DFT results

PET-MAD-S 1.6 (machine-learned potential) run on Pb3Si4 (R-3m) finished: C44 = 23.84 GPa, Poisson's ratio (Voigt–Reuss–Hill average) = 0.291, polycrystalline longitudinal sound velocity = 3.838 km s⁻¹, transverse elastic wave velocity in the polycrystal = 2.082 km s⁻¹, elastic Debye temperature θ_D = 225.7 K
WC run on TiSn (P6_3/mmc) finished: near-Fermi-level density of states (DOS, window half-width ≈ 0.2 eV) = 0.641 states/eV per atom, mean carrier speed at the Fermi energy = 2.897 10⁵ m/s
PET-OMat-S (machine-learned potential) run on Al2B6N5P3 (P3m1) finished: incompressibility = 200 GPa
DFT (LDA) run on PdAg (Fddd) finished: near-Fermi-level density of states (DOS, window half-width ≈ 0.4 eV) = 0.631 states/eV per atom
DFT (r2SCAN) run on ZnNi2In (P63/mmc) finished: near-Fermi-level density of states (DOS, window half-width ≈ 0.2 eV) = 0.548 states/eV per atom
r2SCAN+rVV10 run on Sn2Pb3Si3 (Cmm2), +1% biaxial strain in the (001) plane, other dimensions held finished: computed band gap = 0.00 eV
PET-OMAD-S (machine-learned potential) run on In2Al2As3Bi (Amm2) finished: heat of formation = -0.17 eV atom⁻¹
DFT (r2SCAN) run on La2Au (Immm) finished: heat of formation = -0.47 eV atom⁻¹
hybrid DFT (HSE06) run on YSc4InN6 (Pmmm) finished: computed band gap = 1.41 eV
hybrid DFT (HSE06) run on CsRbK2ZnAs2 (R3m) finished: computed smallest direct gap = 1.318 eV, orientationally averaged effective hole mass (harmonic average) = 1.455 m₀
DFT (r2SCAN) run on MgCdHgSe3 (Imm2) finished: orientationally averaged effective hole mass (harmonic average) = 0.266 m₀
PET-OMAD-S (machine-learned potential) run on Mg4GeSe2S3 (Cm) finished: incompressibility = 68 GPa
DFT-PBEsol run on MnCu4In (F-43m) (remark: without LO-TO splitting) finished: maximum zone-center phonon frequency (no LO-TO splitting) = 346 cm⁻¹
AM05 run on AuIn2 (P4/mmm) finished: mean atomic volume = 22.6 A^3/atom; vs experimental value: AuIn2 (Fm-3m): volume 22.91 Å³/atom (diffraction)
DFT-PBEsol run on cubic TiS2, -2.25% biaxial strain in the (110) plane finished: energy difference ΔE with respect to the unstrained lattice = 6.844 meV per atom, mean in-plane stress (negative in compression) = -2.703 GPa
PET-OMat-S (machine-learned potential) run on Sc4SiSeS2 (P2/m) finished: incompressibility = 84 GPa
hybrid DFT (HSE06) run on CdZn3S2Se2 (Amm2) finished: mean atomic volume = 22.8 A^3/atom
DFT (r2SCAN) run on TiNb2Al9 (Fmmm) finished: a = 5.417 angstrom, lattice constant b = 8.584 angstrom, cell length c = 16.24 angstrom, density = 4.190 g/cc, mean distance to the closest neighbouring atom = 2.699 angstrom, shortest Ti nearest-neighbour distance = 2.684 angstrom
MACE-MPA-0 (machine-learned potential) run on Fe3MgSn2 (P6/mmm) finished: shear modulus (VRH average) = 43.09 GPa, Young's modulus (Voigt–Reuss–Hill average) = 111.6 GPa, C11 = 126.9 GPa, C12 = 67.11 GPa, C13 = 55.02 GPa, C33 = 227.6 GPa
LAK run on anti-CdI2-type Ti2O finished: heat of formation = -1.97 eV atom⁻¹
HSE06+D3(BJ) run on beta-GaS finished: computed band gap = 2.42 eV; vs experimental value: band gap 2.5 eV
DFT-PBEsol run on MgCd2Se2Te (Imm2) (remark: doubtful) finished: average electronic part of the relative permittivity = 6.917, long-wavelength index of refraction (isotropic average) = 2.630
PET-MAD-S 1.6 (machine-learned potential) run on ScAg2Zn3 (P6/mmm) finished: mean atomic volume = 16.9 A^3/atom
hybrid DFT (HSE06) run on MgTlAsCl6 (P312) finished: lowest q = 0 optical phonon frequency ν_opt (minus sign if imaginary) = 27.51 cm⁻¹